Computed values

1. Cr3N (space group P6322, hexagonal): DFT (PBEsol) B0 295 GPa
2. cubic BaSnO3 (space group Pm-3m), temperature: 300, grain: 20: HSE06 hybrid DFT lattice thermal conductivity along the c axis at 300 K (BTE, HSE06) 7.97 W/(m·K) [experiment: thermal conductivity = 13.2 W/(m K) (single crystal, 300 K, 3-omega)]
3. δ-WO3, (001) surface: r2SCAN meta-GGA surface energy σ 0.46 J m-2
4. Mg2Ga4Sn (space group I4/mmm, tetragonal), (112) surface: r2SCAN meta-GGA E_vac − EF 4.35 eV
5. KBaYWO6 (space group P42/mmc, tetragonal): r2SCAN+rVV10 E_f -3.05 eV atom⁻¹
6. InSb3O6 (space group Pbca, orthorhombic): r2SCAN+rVV10 B0 45 GPa
7. Mn6TeO12 (space group R-3, rhombohedral): HSE06 hybrid DFT E_f -1.67 eV atom⁻¹
8. YZr3MoTc7 (space group P3m1, trigonal), spin-orbit: if heavy: linear response in r2SCAN total EPC strength 1.53
9. FeCrRhO4 (space group Imma, orthorhombic): r2SCAN+U calculated density 5.99 g/cc, E_hull (compound itself excluded from the hull) 28 meV per atom
10. Ca3Sb2 (space group P-3m1, trigonal): HSE06 hybrid DFT calculated smallest valence-to-conduction band separation at the same k-point 2.01 eV, calculated density 3.54 g/cc, E_hull (compound itself excluded from the hull) 21 meV per atom
11. BiSbAs2 (space group R3m): r2SCAN+rVV10 calculated density 7.42 g/cc, E_hull (compound itself excluded from the hull) 10 meV per atom, cohesive energy Ec 2.88 eV atom⁻¹, N(EF) 0.06 per eV per atom
12. SbSe (space group P-3m1, trigonal): rev-vdW-DF2 magnetic moment 0.00 μB/atom
13. V2CoNi4 (space group C2/m, monoclinic): r2SCAN meta-GGA G 96 GPa, E 253 GPa
14. TaMo (space group Cmmm, orthorhombic), (151) surface: r2SCAN meta-GGA E_vac − EF 4.36 eV
15. CdBe5Se6 (space group R3, rhombohedral): HSE06 hybrid DFT calculated band-gap energy 3.93 eV
16. NbW2C3 (space group P-6m2): DFT (PBEsol) volume per atom 10.4 Å3/atom